BeMo2O4 (Fd-3m) by DFT-r2SCAN => density 6.64 g/cm³, energy above competing phases 101 meV/atom, cohesive energy 5.88 eV/atom, states at Fermi level 0.11 per eV per atom
ThMnGeO (P4/nmm) by r2SCAN+rVV10 => volume 17.5 Å³ per atom
Sr2B2O5 (P4/nbm) by DFT-r2SCAN => density 4.28 g/cm³, cohesive energy 6.30 eV/atom
Li2MgF4 (Imma) by DFT-r2SCAN (remark: the crystal is unstable) => oxidation limit against Li 6.27 V, reduction limit against Li 0.67 V
CmNiSnH2 (P6_3/mmc) by the free ion's multiplets => free f ion's effective moment at 300 K 7.7 μB
CrVO3 (Cmcm) by r2SCAN+U => largest atomic moment 2.14 μB, magnetisation 0.00 T, lead of parallel spins over the best other order -25 meV per magnetic atom
LaMnAsO (R-3m) by r2SCAN+rVV10 => calculated least direct gap 1.27 eV; vs experimental value: LaMnAsO (P4/nmm): band gap = 1.0 eV (approximate)
Ba3SiO5 (I4/mcm) by DFT-r2SCAN => volume 16.7 Å³ per atom; vs experimental value: volume = 16.62 Å³/atom (diffraction)
NaMn2GaO4 (I-4) by DFT-r2SCAN => volume 12.9 Å³ per atom
Mn2Co4BeSi (P4/mmm) by DFT-r2SCAN => volume 10.4 Å³ per atom
AlCrO3 (R-3) by r2SCAN+U => volume 9.1 Å³ per atom
CuCrO2 (R-3m) by constrained RPA (on PBEsol's bands without spin) => repulsion U in the frontier d bands by constrained RPA 2.3 eV, Hund's coupling J in the frontier d bands by constrained RPA 0.42 eV, ratio U/W of the frontier d bands by constrained RPA 1.97, ratio of the cost of moving an electron between two ions to its orbitals' spread by hopping 2.87
KMnSb (P4/nmm) by DFT-PBE => volume 29.3 Å³ per atom; vs experimental value: volume = 29.00 Å³/atom (diffraction)
CsFe2AsSe (I4mm) by DFT-r2SCAN => magnetic moment 0.00 μB per atom
Mn5Ni8Cu3Ga4 (I4mm) by DFT-PBE => magnetic moment 1.01 μB per atom
CaZnOSe (P6_3mc) by DFT-r2SCAN => magnetic moment 0.00 μB per atom